DFT results

Task: estimate the PBEsol result for YNbO₄ (P2₁).
Answer: mean atomic volume 11.8 Å³ per atom
In experiments on YNbO4 (C2/c), the volume is 12.36 Å³/atom (diffraction).